Calculated properties

compound & symmetry & case & experimental value & functional & remark & volume [Å^3/atom] \\
\hline
Mg5CdZn4Sn2 & I4/mmm & - & - & PET-OMat-S (machine-learned potential) & - & 20 \\
ScTeSe & P1 & - & - & HSE06 hybrid DFT & - & 24 \\
SnGe5C2 & Cmm2 & - & - & rVV10 & - & 20 \\
KMgBi & P4/nmm & pressurized to 2 GPa & - & DFT (PBEsol) & - & 31 \\
AuIrS2 & R-3m & - & - & optB88-vdW & - & 20 \\
FrLi3S2 & P-3m1 & (10-10) biaxial strain, ε = -1% & - & r2SCAN meta-GGA & - & 33 \\
ZrSe2 & R-3m & pressurized to 2 GPa & - & rev-vdW-DF2 & - & 25 \\
Ca2H2BrI & P4mm & - & - & PBEsol+D3(BJ) & doubtful: it relaxed to a cell whose proportions differ from the given one's by over 8% & 19 \\
TiGe3C4 & P3m1 & - & - & DFT (PBEsol) & - & 12 \\
Mg3Mn3Se4Te2 & P3m1 & (0001) biaxial strain, ε = +2% & - & CHGNet 0.3.0+D3(BJ) (machine-learned potential) & not the ground state & 27 \\
HfVGa & P4/nmm & - & - & r2SCAN meta-GGA & - & 17 \\
BaMgCd & P-6m2 & - & - & BLYP & doubtful: it relaxed to a cell whose proportions differ from the given one's by over 8% & 36 \\
InGa2Al3Sb6 & P3m1 & - & - & vdW-DF3-opt2 & - & 30 \\
PdSb2 & Pnnm & [010] axis strained uniaxially by -1.2% & unstrained PdSb2 (Pa-3): volume 22.45 Å³/atom (diffraction) & vdW-DF3-opt2 & - & 24 \\
BaAlGeF & P4/nmm & - & - & SG4 & - & 21 \\
LiScS2 & I4_1/amd & - & - & PET-OMat-S (machine-learned potential) & - & 18 \\
Sr4Ti3O10 & I4/mmm & (001) biaxial strain, ε = -1% & - & TM & - & 13 \\
InAl4P4Sb & R3m & [11-20] axis strained uniaxially by -1.5% & - & r2SCAN meta-GGA & - & 23 \\
Mg4LaCd & P4/mmm & - & - & HISS & - & 25 \\
Rb2LiInF6 & Fm-3m & - & - & PET-OMat-S (machine-learned potential) & - & 16 \\
Ga2Al4P3As3 & Pmm2 & - & - & PET-OMAD-S+D3(BJ) (machine-learned potential) & - & 21 \\
Ti2Fe & Cmcm & - & - & r2SCAN meta-GGA & - & 14 \\
cubic Ca2Ge & - & - & Ca2Ge (P63mc): volume 31.39 Å³/atom (diffraction) & HSE06 hybrid DFT & - & 31 \\
InGaTe2S & Cm & - & - & MACE-MPA-0+D3(BJ) (machine-learned potential) & - & 28 \\